Calculated properties

Formula	Symmetry	Case	Functional	Remark	Result	experiment
ordered ScSe0.8S0.2	I4/m	-	r2SCAN	-	elongation of the crystal's equilibrium form 1; particle flatness (Wulff model) 1.012; percentage area of the main crystallographic form in the equilibrium habit 66 %; Wulff-shape surface energy Σγ_hkl A_hkl/ΣA_hkl 0.53 J m⁻²; formation energy of a 5 nm nanoparticle -1.774 eV per atom; Wulff shape sphericity Ψ 0.81	-
CdI2-type MgI2	P-3m1	-	r2SCAN+rVV10	-	formation energy from the elements -1.2 eV per atom	formation enthalpy -86.8 kcal/mol (298 K)
AuCu3-type Ir3U	-	-	r2SCAN	-	bulk modulus K 274 GPa	-
padmaite (BiPdSe)	-	-	r2SCAN	-	ρ 9.55 g cm⁻³; signed distance to the hull of all other phases (positive above) -25 meV atom⁻¹; cohesion energy 3.38 eV per atom; N(E_F) 0.39 per eV per atom	density 9.86 g/cm³ (padmaite)
N2SbSc3	P6_3/mmc	-	r2SCAN+rVV10	-	average volume per atom 15 Å³/atom	-
AsGd12O28Ta3	C2/m	-	r2SCAN	-	shear modulus of elasticity 83 GPa; E-modulus 209 GPa	-
MnGa2Se4	I-4	gap: G0W0, wavelength: 589, thickness: 500	r2SCAN with independent particles and G0W0's gap	-	optical absorption coefficient α at 589 nm 0.00 per μm; theoretical maximum solar cell efficiency for a film 500 nm thick 3.5 %; ε_∞ (IPA) 6.02; Abbe value 12.3	-
As2Ba2Ge	P2_1/c	-	r2SCAN+rVV10	-	average volume per atom 31 Å³/atom	-
Ga3Hf5	P6_3/mcm	-	r2SCAN+rVV10	the magnetic order is undecided	max. atomic moment 0.15 Bohr magnetons; net magnetization 0.06 T; magnitude of the spin polarisation of the Fermi-level density of states 0.00 %	-
BePd2Ti	P4/mmm	-	r2SCAN	the magnetic order is undecided	max. atomic moment 0.65 Bohr magnetons; net magnetization 0.00 T; magnitude of the spin polarisation of the Fermi-level density of states 0.00 %; lowest energy among non-FM spin configurations, referenced to FM -2 meV per magnetic atom	-
Pr2Pt3	Cmce	(001) facet	r2SCAN	-	work function Φ 2.8 eV	-
GeHfTa	Pnma	-	r2SCAN+rVV10	-	elongation of the crystal's equilibrium form 1; particle flatness (Wulff model) 1.04; percentage area of the main crystallographic form in the equilibrium habit 30 %; Wulff-shape surface energy Σγ_hkl A_hkl/ΣA_hkl 2.56 J m⁻²; formation energy of a 5 nm nanoparticle -0.303 eV per atom; Wulff shape sphericity Ψ 0.95	-
stannite CuZn2InS4	I-42m	-	DD-r2SCANH with spin-orbit coupling	-	computed band-gap energy 2.3 eV	-
Ga2Mn3O8	C2/m	-	r2SCAN	-	elongation of the crystal's equilibrium form 1.11; particle flatness (Wulff model) 1.337; percentage area of the main crystallographic form in the equilibrium habit 33 %; Wulff-shape surface energy Σγ_hkl A_hkl/ΣA_hkl 1.11 J m⁻²; formation energy of a 5 nm nanoparticle -1.950 eV per atom; Wulff shape sphericity Ψ 0.91	-
AuCuSn	I4/mmm	-	r2SCAN	-	shear modulus of elasticity 34 GPa; E-modulus 92 GPa	-
Ti2NbO5	C2/m	-	r2SCAN	-	bulk modulus K 197 GPa	-
AsGe2Mg2P3	C2	-	the study of doping limits (r2SCAN, against HSE06's band edges)	-	n-type doping limit below the CBM 0.25 eV; p-type doping limit above the VBM 0.32 eV	-
B2Ir3La	P6/mmm	-	r2SCAN	-	bulk modulus K 246 GPa	-
TaNi2Se2S	P21/m	-	r2SCAN+rVV10	-	shear modulus of elasticity 25 GPa; E-modulus 63 GPa	-
ScIn7Al24P32	P-43m	-	HSE06 with spin-orbit coupling	-	Rashba-like share of the spin pattern at the bottom of the conduction band (HSE06 hybrid functional) 0.00 %; valence-band-edge valley splitting calculated with HSE06 0.000 meV; direct–fundamental bandgap difference ΔE_g in HSE06 with SOC 0.00 eV	-
Sr3ZnO	Pm-3m	-	r2SCAN	-	computed band-gap energy 0.0 eV	-
AsTe7S16	R-3m	-	HSE06+D3	-	ρ 4.49 g cm⁻³; signed distance to the hull of all other phases (positive above) 165 meV atom⁻¹	-
CuCrO4	Cmcm	-	PBEsol	-	max. atomic moment 0.58 Bohr magnetons; net magnetization 0.17 T; magnitude of the spin polarisation of the Fermi-level density of states 91 %; lowest energy among non-FM spin configurations, referenced to FM 12 meV per magnetic atom	-
AgGa3Y2	P3m1	-	r2SCAN	-	average volume per atom 21 Å³/atom	-
reidite (zirconium(IV) silicate)	-	neutral V_Si center, silicon chemical potential at its upper limit	r2SCAN	-	E_f 13.5 eV	-
PdSi (palladium monosilicide)	P2_13	-	r2SCAN	-	average volume per atom 14 Å³/atom	PdSi (Pnma): volume 14.51 Å³/atom (diffraction)
HfSi2O6	C2/c	-	r2SCAN	-	position of the hole polaron level relative to the valence band edge 2.38 eV; E_ST(h⁺) 0.83 eV; O-centered hole polaron level depth 2.38 eV	-
Ac2H3O9Sb3	Pnma	-	r2SCAN	-	total magnetic moment per atom 0.0 Bohr magnetons per atom	-
LaAsO4 (lanthanum orthoarsenate)	I4_1/a	-	HSE06	-	computed band-gap energy 6.3 eV	-
Pb2Se5	P1	interstitial Li	the study of a defect (r2SCAN+rVV10, against HSE06's band edges)	-	ΔH_f of the defect at E_F = E_VBM + E_g/2 in its most favorable growth limit 0.25 eV; interstitial formation energy at mid-gap (elemental reference) -1.88 eV	-
Hf6Zn6N	Fd-3m	-	r2SCAN+rVV10	-	average volume per atom 16 Å³/atom	-
Ba7SrRu16O48	P-31m	-	r2SCAN	-	ρ 5.35 g cm⁻³; signed distance to the hull of all other phases (positive above) 2 meV atom⁻¹; cohesion energy 5.18 eV per atom	-